tetragonal AgGaS2, temperature: 300 | PBEsol | lattice thermal conductivity along the most conductive direction at 300 K from the Boltzmann transport equation with PBEsol: 1.42 W/(m K) | κl,avg (300 K, isotopically pure, BTE, PBEsol): 1.37 W/(m K) | proportion of heat-carrying phonon scattering caused by 4-phonon interactions at 300 K (Peierls-Boltzmann equation, DFT-PBEsol): 32.4 % | thermal-conductivity-weighted median phonon mean free path Λ50 at 300 K (Boltzmann transport, PBEsol): 17.2 nm | phonon thermal conductivity in the a direction at 300 K from the BTE with PBEsol force constants: 1.42 W/(m K) | lattice thermal conductivity along the b axis at 300 K from the Boltzmann transport equation with PBEsol: 1.42 W/(m K); vs experimental value: thermal conductivity = 1.5 W/(m K) (in the basal plane, 300 K)
orthorhombic yttrium molybdenum oxide YMoO3 in Pnma, temperature: 300 | PBEsol (remark: without scattering by spins) | lattice thermal conductivity along the most conductive direction at 300 K from the Boltzmann transport equation with PBEsol: 3.15 W/(m K) | κl,avg (300 K, isotopically pure, BTE, PBEsol): 2.61 W/(m K) | phonon thermal conductivity in the a direction at 300 K from the BTE with PBEsol force constants: 3.15 W/(m K) | lattice thermal conductivity along the b axis at 300 K from the Boltzmann transport equation with PBEsol: 2.00 W/(m K) | κ_lat,c (300 K, BTE, PBEsol): 2.66 W/(m K)
tetragonal mercury beryllium telluride HgBeTe2 in I-42d, temperature: 300 | PBEsol | lattice thermal conductivity along the most conductive direction at 300 K from the Boltzmann transport equation with PBEsol: 2.29 W/(m K) | κl,avg (300 K, isotopically pure, BTE, PBEsol): 2.22 W/(m K) | proportion of heat-carrying phonon scattering caused by 4-phonon interactions at 300 K (Peierls-Boltzmann equation, DFT-PBEsol): 23.5 % | thermal-conductivity-weighted median phonon mean free path Λ50 at 300 K (Boltzmann transport, PBEsol): 141.9 nm | phonon thermal conductivity in the a direction at 300 K from the BTE with PBEsol force constants: 2.29 W/(m K) | lattice thermal conductivity along the b axis at 300 K from the Boltzmann transport equation with PBEsol: 2.29 W/(m K)
tetragonal Ag2MgGeSe4 in I-4, temperature: 300 | PBEsol | lattice thermal conductivity along the most conductive direction at 300 K from the Boltzmann transport equation with PBEsol: 0.61 W/(m K) | κl,avg (300 K, isotopically pure, BTE, PBEsol): 0.58 W/(m K) | proportion of heat-carrying phonon scattering caused by 4-phonon interactions at 300 K (Peierls-Boltzmann equation, DFT-PBEsol): 31.6 % | thermal-conductivity-weighted median phonon mean free path Λ50 at 300 K (Boltzmann transport, PBEsol): 9.9 nm | phonon thermal conductivity in the a direction at 300 K from the BTE with PBEsol force constants: 0.61 W/(m K) | lattice thermal conductivity along the b axis at 300 K from the Boltzmann transport equation with PBEsol: 0.61 W/(m K)
CaAl4O7 in C2/c, temperature: 300 | PBEsol | lattice thermal conductivity along the most conductive direction at 300 K from the Boltzmann transport equation with PBEsol: 7.52 W/(m K) | κl,avg (300 K, isotopically pure, BTE, PBEsol): 5.62 W/(m K) | proportion of heat-carrying phonon scattering caused by 4-phonon interactions at 300 K (Peierls-Boltzmann equation, DFT-PBEsol): 9.6 % | thermal-conductivity-weighted median phonon mean free path Λ50 at 300 K (Boltzmann transport, PBEsol): 18.1 nm | phonon thermal conductivity in the a direction at 300 K from the BTE with PBEsol force constants: 5.15 W/(m K) | lattice thermal conductivity along the b axis at 300 K from the Boltzmann transport equation with PBEsol: 4.20 W/(m K)
Cu2GaAlO4 in P-3m1, temperature: 300 | PBEsol | lattice thermal conductivity along the most conductive direction at 300 K from the Boltzmann transport equation with PBEsol: 48.86 W/(m K) | κl,avg (300 K, isotopically pure, BTE, PBEsol): 37.13 W/(m K) | proportion of heat-carrying phonon scattering caused by 4-phonon interactions at 300 K (Peierls-Boltzmann equation, DFT-PBEsol): 9.0 % | thermal-conductivity-weighted median phonon mean free path Λ50 at 300 K (Boltzmann transport, PBEsol): 137.2 nm | phonon thermal conductivity in the a direction at 300 K from the BTE with PBEsol force constants: 30.36 W/(m K) | lattice thermal conductivity along the b axis at 300 K from the Boltzmann transport equation with PBEsol: 30.36 W/(m K)
olivine-type CaMnSiO4, temperature: 300 | PBEsol (remark: without scattering by spins) | lattice thermal conductivity along the most conductive direction at 300 K from the Boltzmann transport equation with PBEsol: 3.29 W/(m K) | κl,avg (300 K, isotopically pure, BTE, PBEsol): 3.01 W/(m K) | phonon thermal conductivity in the a direction at 300 K from the BTE with PBEsol force constants: 2.51 W/(m K) | lattice thermal conductivity along the b axis at 300 K from the Boltzmann transport equation with PBEsol: 3.15 W/(m K) | κ_lat,c (300 K, BTE, PBEsol): 3.29 W/(m K)
cubic ordered In0.125Al0.875Sb in F-43m, temperature: 300 | PBEsol | lattice thermal conductivity along the most conductive direction at 300 K from the Boltzmann transport equation with PBEsol: 20.49 W/(m K) | κl,avg (300 K, isotopically pure, BTE, PBEsol): 20.73 W/(m K) | proportion of heat-carrying phonon scattering caused by 4-phonon interactions at 300 K (Peierls-Boltzmann equation, DFT-PBEsol): 17.2 % | thermal-conductivity-weighted median phonon mean free path Λ50 at 300 K (Boltzmann transport, PBEsol): 413.0 nm | phonon thermal conductivity in the a direction at 300 K from the BTE with PBEsol force constants: 20.49 W/(m K) | lattice thermal conductivity along the b axis at 300 K from the Boltzmann transport equation with PBEsol: 20.49 W/(m K)
orthorhombic sodium zinc sulfide Na2ZnS2 in Ibam, temperature: 300, grain: 20 | PBEsol | lattice thermal conductivity along the most conductive direction at 300 K from the Boltzmann transport equation with PBEsol: 1.53 W/(m K) | κl,avg (300 K, isotopically pure, BTE, PBEsol): 1.22 W/(m K) | proportion of heat-carrying phonon scattering caused by 4-phonon interactions at 300 K (Peierls-Boltzmann equation, DFT-PBEsol): 23.0 % | thermal-conductivity-weighted median phonon mean free path Λ50 at 300 K (Boltzmann transport, PBEsol): 8.9 nm | phonon thermal conductivity in the a direction at 300 K from the BTE with PBEsol force constants: 1.53 W/(m K) | lattice thermal conductivity along the b axis at 300 K from the Boltzmann transport equation with PBEsol: 1.05 W/(m K)
zinc-blende CdTe in F-43m, temperature: 300 | PBEsol | lattice thermal conductivity along the most conductive direction at 300 K from the Boltzmann transport equation with PBEsol: 5.93 W/(m K) | κl,avg (300 K, isotopically pure, BTE, PBEsol): 6.08 W/(m K) | proportion of heat-carrying phonon scattering caused by 4-phonon interactions at 300 K (Peierls-Boltzmann equation, DFT-PBEsol): 36.0 % | thermal-conductivity-weighted median phonon mean free path Λ50 at 300 K (Boltzmann transport, PBEsol): 163.8 nm | phonon thermal conductivity in the a direction at 300 K from the BTE with PBEsol force constants: 5.93 W/(m K) | lattice thermal conductivity along the b axis at 300 K from the Boltzmann transport equation with PBEsol: 5.93 W/(m K); vs experimental value: thermal conductivity = 0.06 W/(cm K) (zincblende)
tetragonal ordered Mg0.5Hg0.5S in P-4m2, temperature: 300 | PBEsol | lattice thermal conductivity along the most conductive direction at 300 K from the Boltzmann transport equation with PBEsol: 3.12 W/(m K) | κl,avg (300 K, isotopically pure, BTE, PBEsol): 2.64 W/(m K) | proportion of heat-carrying phonon scattering caused by 4-phonon interactions at 300 K (Peierls-Boltzmann equation, DFT-PBEsol): 33.5 % | thermal-conductivity-weighted median phonon mean free path Λ50 at 300 K (Boltzmann transport, PBEsol): 9.6 nm | phonon thermal conductivity in the a direction at 300 K from the BTE with PBEsol force constants: 3.12 W/(m K) | lattice thermal conductivity along the b axis at 300 K from the Boltzmann transport equation with PBEsol: 3.12 W/(m K)
alpha-Si3N4 in P31c, temperature: 300, grain: 20 | PBEsol | lattice thermal conductivity along the most conductive direction at 300 K from the Boltzmann transport equation with PBEsol: 142.68 W/(m K) | κl,avg (300 K, isotopically pure, BTE, PBEsol): 122.39 W/(m K) | proportion of heat-carrying phonon scattering caused by 4-phonon interactions at 300 K (Peierls-Boltzmann equation, DFT-PBEsol): 1.8 % | thermal-conductivity-weighted median phonon mean free path Λ50 at 300 K (Boltzmann transport, PBEsol): 534.9 nm | phonon thermal conductivity in the a direction at 300 K from the BTE with PBEsol force constants: 108.34 W/(m K) | lattice thermal conductivity along the b axis at 300 K from the Boltzmann transport equation with PBEsol: 108.34 W/(m K); vs experimental value: thermal conductivity = 59 W/(m K) (300 K)
tetragonal zinc indium tin phosphide ZnIn2SnP4 in I-42m, temperature: 300 | PBEsol | lattice thermal conductivity along the most conductive direction at 300 K from the Boltzmann transport equation with PBEsol: 38.53 W/(m K) | κl,avg (300 K, isotopically pure, BTE, PBEsol): 40.57 W/(m K) | proportion of heat-carrying phonon scattering caused by 4-phonon interactions at 300 K (Peierls-Boltzmann equation, DFT-PBEsol): 25.8 % | thermal-conductivity-weighted median phonon mean free path Λ50 at 300 K (Boltzmann transport, PBEsol): 520.7 nm | phonon thermal conductivity in the a direction at 300 K from the BTE with PBEsol force constants: 38.27 W/(m K) | lattice thermal conductivity along the b axis at 300 K from the Boltzmann transport equation with PBEsol: 38.27 W/(m K)
hexagonal Y2O2S in P-3m1, temperature: 300 | PBEsol | lattice thermal conductivity along the most conductive direction at 300 K from the Boltzmann transport equation with PBEsol: 17.62 W/(m K) | κl,avg (300 K, isotopically pure, BTE, PBEsol): 15.83 W/(m K) | proportion of heat-carrying phonon scattering caused by 4-phonon interactions at 300 K (Peierls-Boltzmann equation, DFT-PBEsol): 3.5 % | thermal-conductivity-weighted median phonon mean free path Λ50 at 300 K (Boltzmann transport, PBEsol): 60.0 nm | phonon thermal conductivity in the a direction at 300 K from the BTE with PBEsol force constants: 17.62 W/(m K) | lattice thermal conductivity along the b axis at 300 K from the Boltzmann transport equation with PBEsol: 17.62 W/(m K)
triclinic Ga2SiO5 in P-1, temperature: 300, grain: 20 | PBEsol | lattice thermal conductivity along the most conductive direction at 300 K from the Boltzmann transport equation with PBEsol: 8.65 W/(m K) | κl,avg (300 K, isotopically pure, BTE, PBEsol): 7.53 W/(m K) | proportion of heat-carrying phonon scattering caused by 4-phonon interactions at 300 K (Peierls-Boltzmann equation, DFT-PBEsol): 5.2 % | thermal-conductivity-weighted median phonon mean free path Λ50 at 300 K (Boltzmann transport, PBEsol): 83.1 nm | phonon thermal conductivity in the a direction at 300 K from the BTE with PBEsol force constants: 7.99 W/(m K) | lattice thermal conductivity along the b axis at 300 K from the Boltzmann transport equation with PBEsol: 7.07 W/(m K)
chalcopyrite AgInS2 in I-42d, temperature: 300 | PBEsol | lattice thermal conductivity along the most conductive direction at 300 K from the Boltzmann transport equation with PBEsol: 1.52 W/(m K) | κl,avg (300 K, isotopically pure, BTE, PBEsol): 1.44 W/(m K) | proportion of heat-carrying phonon scattering caused by 4-phonon interactions at 300 K (Peierls-Boltzmann equation, DFT-PBEsol): 37.2 % | thermal-conductivity-weighted median phonon mean free path Λ50 at 300 K (Boltzmann transport, PBEsol): 36.7 nm | phonon thermal conductivity in the a direction at 300 K from the BTE with PBEsol force constants: 1.39 W/(m K) | lattice thermal conductivity along the b axis at 300 K from the Boltzmann transport equation with PBEsol: 1.39 W/(m K)